formula; space group; case; theory; result; experiment
hexagonal MoP; P63/mmc; uniaxially strained by +1.5% along [1-100]; PET-OMAD-S (machine-learned potential); "strain energy per atom 1.970 meV/atom; axial stress under uniaxial loading (tensile positive) 2.969 GPa"; -
La2Al3Sn; Pmm2; -; PET-OMat-S (machine-learned potential); atomic volume 26.1 Å³/atom; -
WAs2O7; P21/c; -; PBE; conduction-band effective mass 1.09 m_0; -
cubic Laves phase Mo2Zr; -; uniaxially strained by -0.8% along [110]; PBEsol; atomic volume 17.8 Å³/atom; unstrained Mo2Zr (Fd-3m): volume 18.20 Å³/atom (diffraction)
orthorhombic IrZrSi2; Pmn21; -; PET-MAD-S 1.6 (machine-learned potential); lowest zone-center optical phonon frequency (negative if imaginary) 97.57 cm-1; -
LaVO3; Pm-3m; on the lattice of NdVO3; TPSS; D(E) averaged from about 0.2 eV below to about 0.2 eV above E_F 0.661 states/eV per atom; -
Pt3HfSe8; -; 2D sheet; optB86b-vdW; E_vac − E_CBM 4.74 eV; -
monoclinic AlB5N6; Cm; ε_biax = +2.4% in the (001) plane, all other strains zero; GFN1-xTB (tight binding); conduction-band effective mass 1.63 m_0; -